First-principles data

At the revPBE+D3(BJ) level, rhombohedral Sb (space group R-3m) (-1.5% biaxial strain in the (0001) plane) shows an atomic volume of 28.5 Å^3/atom. In experiments on unstrained Sb (R-3m), the volume is 30.20 Å³/atom (diffraction).
At the LAK level, double perovskite barium yttrium niobate shows an atomic volume of 15.7 Å^3/atom. Experimentally, it has a volume of 14.99 Å³/atom (diffraction).